Computed values

crystal  symmetry  system  functional  remark  computed energy band gap [eV]  expt.
Co₃CuNb₂  R3̄m  (101̄0)-plane biaxial strain: -2%  r2SCAN  -  0.0  -
PbHg3S2Se2  Fmm2  -  mTASK  -  1.4  -
vanadium(II) selenide  Cmcm  -  PBEsol  -  0.3  -
moganite (silicon dioxide)  -  [010], [001] shear strain component = +3%  HSE06  -  7.8  unstrained SiO2 (phase not stated): band gap 9.0 eV (300 K)
Sn4Zn4S7Se  P3m1  -  rev-vdW-DF2  -  0.0  -
Cr₈Hf₂TaV  P4̄m2  -  HSE06  -  0.0  -
β-trilithium phosphate  -  uniaxial [100] strain of -2%  evGW@r2SCAN  -  10.2  unstrained Li3PO4 (Pnma): optical gap 8.16 eV (single crystal, 293 K, optical absorption edge at K = 100 cm-1)
AlMgTe₄Tl  I4̄  -  PBE0  -  1.8  -
C₈H₂₆Al₂N₄  P1̄  (001)-plane biaxial strain: +1%  r2SCANh  -  4.9  -
Al₂WZr₂  P4/mbm  using the Zr₂WSi₂ cell parameters  HSE12s  -  0.0  -
Ga₄Ir₂Sc  R3̄m  -  LDA (VWN)  -  0.0  -
ordered Zr₀.₅Ti₁.₅B  P1̄  -  HISS  -  0.0  -
C₅H₄N₂Se₂  P2₁/m  at p = 1.5 GPa  optPBE-vdW  -  0.0  -
BaNiO₈Te₂  R3̄  -  r2SCAN  doubtful: two programs disagree under PBEsol  1.3  -
As₄Ga₅InP₂  Pm  (001)-plane biaxial strain: +2.4%  DSH  -  1.1  -
Be₂Cd₅Se₂Te₅  R3m  -  HSE06  -  1.4  -
NiPd₂Si₄  C2/m  uniaxial [100] strain of +0.8%  HSE06  -  0.0  -
LaO₆ScW  P312  -  HSE06  -  4.9  -
Hf2Ga3Si  Fddd  -  LDA  -  0.0  -
C₂FeN₃Ti₄  R3m  -  revTPSS  -  0.0  -
BeZnGe2N4  I-4  -  DD-r2SCANH  -  4.3  -
Pd₂SbSc  Fm3̄m  -  GW (G0W0 from PBEsol)  -  0.0  -
Bi₃SbSeTe₅  R3m  +3% (0001) biaxial strain, out-of-plane dimension fixed  HSE06+D3  -  0.7  -
Br₅InNb  Imma  -  PBEsol  -  0.0  -